| Formula | Symmetry | Case | expt. | Functional | Remark | Result |
|---|---|---|---|---|---|---|
| Y₅Sc₃In₄N₁₂ | No. 119 | - | - | HSEsol | - | calculated band gap 1.44 eV |
| Mn₃Sn | No. 194 | (0001) surface, film thickness 6.5 Å | - | DFT (LDA) | doubtful: it includes the strain energy of another functional's geometry | surface energy 2.37 J/m2 |
| cubic ceric oxide | - | (111) surface, film thickness 9.5 Å | CeO2 (Fm-3m): mean surface energy 1.16 J/m² (surface enthalpy, anhydrous surface, averaged over facets, calorimetry on nanoparticles) | MACE-MPA-0 (machine-learned potential) | - | surface energy 0.58 J/m2 |
| Al2Ga4Se3S3 | - | sheet | - | DFT-PBE | - | mean distance to the nearest neighbour 2.386 Å; height between the outermost atoms 5.005 Å; lattice constant a 3.721 Å; lattice constant b 19.29 Å; mean distance from Ga to its 4 nearest neighbours 2.450 Å; mean distance from Al to its 4 nearest neighbours 2.446 Å |
| ordered Ba₀.₅Sr₀.₅HfO₃ | No. 65 | Srᵢ× center, 30-atom simulation cell | - | BLYP | doubtful | net spin moment of the cell 0.000 μB |
| protactinium dicarbide | No. 139 | (001) surface, film thickness 9.1 Å | - | DFT-PBEsol | - | surface energy 1.72 J/m2 |
| In2YAlN4 | Pm | Pb substituting for Y, 1 in 4 | - | DFT-PBEsol | - | substitution energy 4.91 eV |
| tungsten sulfide selenide | No. 12 | - | WSeS (alloy, P63/mmc): optical gap 1.77 eV (1 layer, micro-photoluminescence peak) | rev-vdW-DF2 | - | calculated smallest direct gap 1.431 eV |
| SnSi₅Ge₅C | No. 6 | Geᵢ× center, 24-atom simulation cell, with respect to the elemental phases | - | PET-OMat-S (machine-learned potential) | - | formation energy 0.87 eV |
| ordered PbMo₀.₅W₀.₅O₄ | No. 82 | - | - | DFT-PBE | - | bulk modulus 67 GPa |
| diphosphorus trisulfide | No. 2 | - | - | PBE+D3(BJ) | - | volume 22.1 Å³/atom |
| hcp elemental lead | No. 194 | - | volume 29.31 Å³/atom (diffraction) | DFT-PBEsol | - | volume 30.0 Å³/atom |